First-principles data

With PET-OMat-S+D3(BJ) (machine-learned potential), we obtain for MgZnO2 (R3m) (-1.5% uniaxial strain along [11-20]) a volume per atom of 12 A^3/atom. Calculations on SrNiSeO6 (P312, no. 149) with HSE06 yield a volume per atom of 12 A^3/atom. With r2SCAN, we obtain for CsLiCl2 (P4/nmm) a ΔH_f of -2.2 eV per atom. Calculations on InAlPAs (Pmm2, no. 25) (ε_[001] = +1.5%, uniaxial) with PBEsol yield a lowest zone-center optical phonon frequency (negative if imaginary) of 45.59 cm-1. With PBEsol, we obtain for SnSi (Amm2) a max. Γ phonon freq. (computed cell) of 432.9 cm-1. Calculations on Rh2PtCu3 (Amm2, no. 38) (strained +2.25% in shear between [100] and [010]) with PET-MAD-S 1.6 (machine-learned potential) yield a lowest zone-center optical phonon frequency (negative if imaginary) of 112.4 cm-1. Calculations on Sn4GeSeTe4 (R3m) with HSE12 yield a volume per atom of 31 A^3/atom. With r2SCAN, we obtain for MoCu2 (Fd-3m, no. 227) an electron-phonon coupling constant λ of 0.476 and an electron mean free path λ (300 K) of 3.354 nm. With HSE06, we obtain for Nb4AsP3 (C2) (-1.5% biaxial strain in the (001) plane) a volume per atom of 16 A^3/atom. With SCAN, we obtain for CsNaSe (P-6m2, no. 187) a volume per atom of 36 A^3/atom. As measured, CsNaSe (P4/nmm) has a volume of 33.56 Å³/atom (diffraction). Calculations on Ca2SSe (R-3m, no. 166) (ε_biax = +0.75% in the (0001) plane) with PBEsol yield a volume per atom of 24 A^3/atom. With PBEsol, we obtain for KAgH2F4 (I422) a lowest zone-center optical phonon frequency (negative if imaginary) of -65.18 cm-1, a mean electronic dielectric constant ε_∞ of 2.434, a directionally averaged long-wavelength refractive index of 1.560 and a birefringence n_∥ − n_⊥ relative to the optic axis of -0.007. With AM05, we obtain for Ru2RhAl3 (P4/mmm, no. 123) a volume per atom of 13 A^3/atom. With PBEsol+SOC, we obtain for Mo2AlNi (Cmmm, no. 65) a magnetization M of 0.0 μB per atom. With HISS+SOC, we obtain for Ba2SrHf2O7 (I4/mmm, no. 139) an average electron effective mass of 0.76 m₀. Calculations on CrAu5 (Cmmm, no. 65) (ε_biax = -1.5% in the (001) plane) with HSE06 yield a volume per atom of 17 A^3/atom.